{"compound": "Ru5Pt", "space_group": "Pmmn", "method": "WC", "average DOS within approximately ±0.4 eV of the Fermi level [states/eV per atom]": 0.954}
{"compound": "Ca2RuO4", "space_group": "Cmce", "system": "ε_biax = +2% in the (001) plane", "method": "r2SCAN", "average DOS within approximately ±0.4 eV of the Fermi level [states/eV per atom]": 0.209, "electron spin polarization in an energy window around EF [%]": -77.61, "largest on-site spin moment [Bohr magnetons]": 1.452, "E_strained − E_unstrained [meV per atom]": 6.521, "mean in-plane normal stress in the tension-positive convention [GPa]": 4.283, "observed": "unstrained Ca2RuO4 (S-Pbca (insulating)): ordered moment = 1.3 μB (for Ru, neutron powder diffraction)"}
{"compound": "Hf2WTiO8", "space_group": "C2/m", "system": "-0.8% biaxial strain in the (010) plane", "method": "PBE", "remark": "doubtful", "average DOS within approximately ±0.4 eV of the Fermi level [states/eV per atom]": 0.545}
{"compound": "ordered Ta0.5Nb0.5Co2", "space_group": "P-6m2", "system": "moments aligned ferromagnetically", "method": "revPBE", "average DOS within approximately ±0.4 eV of the Fermi level [states/eV per atom]": 1.403, "electron spin polarization in an energy window around EF [%]": -7.00, "largest on-site spin moment [Bohr magnetons]": 0.550}
{"compound": "Fe3O4", "space_group": "Fd-3m", "system": "+1.6% (110) biaxial strain, out-of-plane dimension fixed", "method": "TPSS", "remark": "not the ground state", "average DOS within approximately ±0.4 eV of the Fermi level [states/eV per atom]": 0.691, "electron spin polarization in an energy window around EF [%]": -96.69, "largest on-site spin moment [Bohr magnetons]": 3.508, "observed": "unstrained Fe3O4 (Fd-3m): ordered moment = 4 μB (powder, for Fe, 298 K, A (tetrahedral) site, room temperature uncertain)"}
{"compound": "Ta4SnSe10", "space_group": "R3m", "method": "PBE+D3(BJ)", "average DOS within approximately ±0.4 eV of the Fermi level [states/eV per atom]": 0.624}
{"compound": "Ga2AlB3P6", "space_group": "P3m1", "method": "PBE", "average DOS within approximately ±0.4 eV of the Fermi level [states/eV per atom]": 0.266}
{"compound": "HfTi6C7", "space_group": "R-3m", "method": "r2SCAN", "average DOS within approximately ±0.4 eV of the Fermi level [states/eV per atom]": 0.140}
{"compound": "W3MoSi8", "space_group": "C2/m", "method": "SCAN", "average DOS within approximately ±0.4 eV of the Fermi level [states/eV per atom]": 0.093}
{"compound": "CsMnP", "space_group": "P4/nmm", "system": "opposite spins on successive (110) layers", "method": "PBEsol", "average DOS within approximately ±0.4 eV of the Fermi level [states/eV per atom]": 0.977, "largest on-site spin moment [Bohr magnetons]": 1.725, "energy referenced to the solution from a ferromagnetic initial guess [meV per Mn atom]": 113.9, "observed": "CsMnP (P4/nmm): ordered moment = 3.55 μB (powder, for Mn, 5 K, neutron diffraction)"}
{"compound": "Li4Ga4SSe7", "space_group": "P3m1", "method": "LDA", "average DOS within approximately ±0.4 eV of the Fermi level [states/eV per atom]": 0.190}
{"compound": "RuCo4Si10", "space_group": "C2/m", "system": "+1.5% uniaxial strain along [010]", "method": "PBE", "average DOS within approximately ±0.4 eV of the Fermi level [states/eV per atom]": 0.344, "E_strained − E_unstrained [meV per atom]": 1.648, "uniaxial stress σ (positive in tension) [GPa]": 2.704}
{"compound": "HfSi", "space_group": "Pnma", "system": "constrained to the TiSi lattice", "method": "PBEsol", "average DOS within approximately ±0.4 eV of the Fermi level [states/eV per atom]": 0.226}
{"compound": "Fe2Co6NiSi3", "space_group": "I4/mmm", "method": "r2SCAN", "average DOS within approximately ±0.4 eV of the Fermi level [states/eV per atom]": 0.425, "electron spin polarization in an energy window around EF [%]": -23.91, "largest on-site spin moment [Bohr magnetons]": 3.004}
{"compound": "WO2", "space_group": "P21/c", "method": "PBEsol", "average DOS within approximately ±0.4 eV of the Fermi level [states/eV per atom]": 0.240}
{"compound": "C14 TiCr2", "space_group": "P63/mmc", "method": "PBE", "remark": "doubtful", "average DOS within approximately ±0.4 eV of the Fermi level [states/eV per atom]": 0.794}
{"compound": "AlPN2", "space_group": "P3m1", "method": "PBE+D3(BJ)", "average DOS within approximately ±0.4 eV of the Fermi level [states/eV per atom]": 0.155}
{"compound": "HfV2TaN4", "space_group": "P3m1", "method": "LDA (VWN)", "average DOS within approximately ±0.4 eV of the Fermi level [states/eV per atom]": 0.406}
{"compound": "Hf4Zr3N7", "space_group": "R-3m", "method": "r2SCAN", "average DOS within approximately ±0.4 eV of the Fermi level [states/eV per atom]": 0.290}
{"compound": "ordered SnS1.5Se0.5", "space_group": "P-3m1", "system": "constrained to the Mo2S3Se lattice", "method": "r²SCAN+rVV10", "average DOS within approximately ±0.4 eV of the Fermi level [states/eV per atom]": 0.343}
{"compound": "InAuS", "space_group": "Cmme", "method": "LDA", "remark": "doubtful", "average DOS within approximately ±0.4 eV of the Fermi level [states/eV per atom]": 0.287}
{"compound": "HfZrTa2S8", "space_group": "P2/m", "method": "PBE+D3(BJ)", "average DOS within approximately ±0.4 eV of the Fermi level [states/eV per atom]": 0.346}
{"compound": "Ag9In2Sn", "space_group": "P-3m1", "method": "SCAN", "average DOS within approximately ±0.4 eV of the Fermi level [states/eV per atom]": 0.286}
{"compound": "Cu2NiO3", "space_group": "P42/mmc", "system": "+2.4% uniaxial deformation along [110]", "method": "PBE", "average DOS within approximately ±0.4 eV of the Fermi level [states/eV per atom]": 0.636, "E_strained − E_unstrained [meV per atom]": 0.842, "uniaxial stress σ (positive in tension) [GPa]": 1.209}